monoclinic Sr₂CaWO₆ by hybrid DFT (HSE06) => lattice parameter a 5.751 Å, b lattice parameter 5.879 Å, lattice constant c 10.018 Å, unit-cell angle β 125.20 °; vs experimental value: a = 5.77, b = 5.854 Å (powder X-ray diffraction, on the paper's own axes)
Ag2In2GeSe6 (Cc) by vdW-DF2 => E_f -0.36 eV atom⁻¹